{"formula": "InP (indium(III) phosphide)", "case": "at 2 GPa", "xc": "PET-OMAD-S (machine-learned potential)", "remark": "without LO-TO splitting", "ω_max(Γ) [cm^-1]": 307, "lab value": "InP (F-43m): highest zone-centre phonon = 304 cm⁻¹ (at room temperature, by Raman scattering, on a single crystal)"}
{"formula": "krutaite (copper diselenide)", "xc": "PBEsol", "remark": "without LO-TO splitting", "ω_max(Γ) [cm^-1]": 247}
{"formula": "WC-type tantalum mononitride", "case": "+1.5% uniaxial strain along [1-100]", "xc": "PET-OMat-S (machine-learned potential)", "remark": "without LO-TO splitting", "ω_max(Γ) [cm^-1]": 523}
{"formula": "hexagonal lithium phosphide", "sg": "P63/mmc", "xc": "PET-OMAD-S (machine-learned potential)", "remark": "without LO-TO splitting", "ω_max(Γ) [cm^-1]": 485}